AuCu3-type UAl$_3$ | BEEF-vdW | volume 19.7 Å³/atom [experiment: volume 19.23 Å³/atom (diffraction)]
Bi$_6$Cu$_3$S$_{10}$I (Pnma) | vdW-DF-cx | volume 23.3 Å³/atom [experiment: volume 23.98 Å³/atom (296 K, diffraction)]
β-FeSO$_4$ | PBE+D3 (remark: D3 may have made this false) | volume 11.9 Å³/atom [experiment: volume 11.81 Å³/atom (293 K, diffraction)]
tetradymite-type Sb$_2$Te$_2$Se | revPBE (remark: it relaxed far from the starting structure) | volume 44.1 Å³/atom [experiment: volume 30.32 Å³/atom (302 K, diffraction)]
Hf$_2$Au (I4/mmm) | LAK | volume 21.1 Å³/atom [experiment: volume 20.19 Å³/atom (diffraction)]
kagome metal CsTi$_3$Bi$_5$ | r²SCAN+D4 | volume 30.8 Å³/atom
V$_2$CAs MAX phase | BEEF-vdW | volume 11.9 Å³/atom
rhombohedral NdAlO$_3$ | r²SCANh | volume 10.5 Å³/atom [experiment: volume 10.69 Å³/atom (diffraction)]